Computed values

AlAsInP in #156 | r2SCAN0 | calculated bandgap energy: 2.61 eV
CoFeNiPd in #10 | SevenNet-0 (machine-learned potential) | incompressibility: 135 GPa
B19 IrW, +2.25% [001]/[100] shear strain | HISS | calculated bandgap energy: 0.00 eV
MnO₄Pd in #12 | HSE06+D3(BJ) | total magnetic moment per atom: 0.50 Bohr magnetons per atom
CsSrCaO6Br in R3, on the lattice of CsSrCaO6I | HSE06 | calculated minimum vertical band gap: 3.234 eV
Hf₅Mo₆Ti₃ in #6 | PBEsol | heat of formation: 0.04 eV atom⁻¹
Cu₃Fe₂Ir₄ in #12 | PET-OMat-S (machine-learned potential) | Hill-averaged shear modulus GH: 93.46 GPa | Young's modulus (Voigt–Reuss–Hill average): 223.7 GPa | Hill-averaged Poisson ratio: 0.197 | polycrystalline longitudinal sound velocity: 4.046 km/s | isotropic aggregate VS: 2.487 km/s | Debye temperature ΘD from the average sound velocity: 346.8 K
Cl₆MnRb₂ in #225, AFM ↑↑↓↓ | HSE06+SOC | calculated bandgap energy: 2.26 eV
AlMn₃Te₆ in #6, under 4.5 GPa pressure | HSE06 (remark: doubtful: the run may have ended in a false, metastable or unconverged electronic or spin state) | largest single-site spin moment (m_max): 4.069 Bohr magnetons
AsCaRh in #198 | SCAN+rVV10 | volume per atom: 21.0 A^3/atom
MgSSeZn in #10, under 9 GPa pressure | r2SCAN+SOC | DOS within ~0.2 eV of EF: 0.080 states/eV per atom
Br₆C₆ in #14 | r2SCAN+D3(BJ)-ATM+SOC | hole effective mass mh* harmonically averaged over directions: 2.335 m_0
F₂H₂OV₂ in #15, +3.6% [010]/[001] shear strain | TASK | total magnetic moment per atom: 0.57 Bohr magnetons per atom
Ge₃Pb₁₀Sn in #160 | PET-MAD-S 1.6 (machine-learned potential) | volume per atom: 36.8 A^3/atom
2H-AlCuO₂ | mTASK (remark: doubtful: differences from other cells or methods may come from unequal k-meshes, smearings or other settings) | electron band mass: 0.73 m_0
Ca₃Sr₃Zn₂ in #47 | WC (remark: doubtful: it includes the strain energy of another functional's geometry) | heat of formation: -0.01 eV atom⁻¹
CsI₆V in #216 | WC | total magnetic moment per atom: 0.07 Bohr magnetons per atom
BiNaO₆RuSb in #146, (0001) in-plane biaxial strain of +2.4%, no out-of-plane cell relaxation | r2SCAN | average nearest-neighbor distance: 2.096 Å | distance from sodium to the closest atom in its first coordination shell: 2.302 Å | maximum distance from Na to its first-shell neighbors: 2.302 Å
C₂H₆N₁₀O₂ in #2 | HSE06+D3 | a-axis lattice constant: 4.711 Å | b lattice parameter: 6.027 Å | cell parameter along the c axis: 6.803 Å | density: 1.855 g/cc | average nearest-neighbor distance: 1.208 Å [experiment: a = 4.75, b = 5.893, c = 6.704 Å (single crystal, 153.15 K, single-crystal X-ray diffraction, on the paper's own axes)]
Ba2LuWO6 in P4/mmm, P4/mmm order with 33% unlike pairs | r2SCAN | calculated bandgap energy: 0.00 eV
Ba2OHI in P-1, P-1 order with 57% unlike pairs | PBEsol (remark: doubtful: it relaxed to a cell whose proportions differ from the given one's by over 8%) | electron band mass: 1.44 m_0
Ti5Ru6 in Immm, +2% biaxial strain in the (100) plane, other dimensions held | v2-sregTM | DOS within ~0.4 eV of EF: 0.724 states/eV per atom
C₁₂H₁₄Cl₄N₄O₂Pt in #2, under 6 GPa pressure | r2SCAN+D3(BJ) | calculated bandgap energy: 1.82 eV
Cl₆InSc in #5 | r2SCAN+D3(BJ) | Hill-averaged shear modulus GH: 9.00 GPa | Young's modulus (Voigt–Reuss–Hill average): 22.82 GPa | Hill-averaged Poisson ratio: 0.267
BaBr₄H₂Sr in #1, P1 ordering, 58% unlike pairs | LDA (remark: doubtful: it includes the strain energy of another functional's geometry) | ΔE vs. Pm order: 7.090 meV per atom
B₂Ba₂CaO₆ in #166 | PBEsol | Debye temperature ΘD from the average sound velocity: 286.5 K
CoNi5Ti in I4mm | OFR2 | total magnetic moment per atom: 0.60 Bohr magnetons per atom
Pb₇S₆Se₂Sn in #12, (100) biaxial strain, ε = -0.5% | PBEsol | volume per atom: 26.0 A^3/atom
AlNbO₆Pb₂ in #225 | MS2 | volume per atom: 12.0 A^3/atom
AlMnNi₅ in #123 | r2SCAN (remark: not the ground state; doubtful) | heat of formation: -0.06 eV atom⁻¹
C₁₀H₄F₂O₂S in #62, under 3 GPa pressure | HSE06+D3 | calculated minimum vertical band gap: 4.482 eV | hole effective mass mh* harmonically averaged over directions: 4.337 m_0
Ti3Sn in Pm-3m, +3.38% shear strain between [110] and [001] | HISS | calculated bandgap energy: 0.00 eV